Computed values

optB86b-vdW gives AlYTe3 in R3m, No. 160 an average volume per atom of 34 Å^3/atom.
DFT (r2SCAN) predicts that CaGeN2 in Pna21, No. 33 has an average volume per atom of 14 Å^3/atom.
r2SCAN+rVV10 gives Sn2Cs2O3 in I213, No. 199 an average volume per atom of 25 Å^3/atom. Experiment gives Sn2Cs2O3 (Pnma) a volume of 26.63 Å³/atom (diffraction).
r2SCAN+rVV10 predicts that Sn2SeI2 in P-3m1, No. 164 has an average volume per atom of 35 Å^3/atom.